Simulation summary

crystal & space group & theory & result & lab value \\
\hline
sinoite (disilicon dinitride oxide) & - & PET-OMAD-S (machine-learned potential) & Hill-averaged shear modulus G$_{H}$ 97.02 GPa; E$_{Hill}$ 232.1 GPa; Poisson's ratio (Hill) 0.196; longitudinal wave velocity of the polycrystalline aggregate 9.620 km s⁻¹; shear sound speed (polycrystalline) 5.913 km s⁻¹; θ$_{D}$ from elastic constants 848.8 K & shear modulus = 92 GPa (ceramic, hot-pressed), Young's modulus = 222 GPa (ceramic, hot pressed with 5 wt% MgO, 99% dense), Poisson's ratio = 0.2 (ceramic, hot-pressed) \\
ZnTe & F-43m & PBE+D3 & volume 28.9 Å^3/atom & volume = 28.08 Å³/atom (diffraction) \\
aluminum antimonide & - & PET-OMAD-S (machine-learned potential) & volume 29.2 Å^3/atom & volume = 28.86 Å³/atom (diffraction) \\
delta-tungsten mononitride & P-6m2, hexagonal & DFT (PBE) & volume 10.4 Å^3/atom & volume = 10.23 Å³/atom (diffraction) \\